Computed values

Measurements on YTaO4 (P2/c) find a volume of 12.22 Å³/atom (diffraction). We ran DFT (r2SCAN) on M-YTaO4 (C2/c, #15) and found that its atomic volume is 12 Å³ per atom.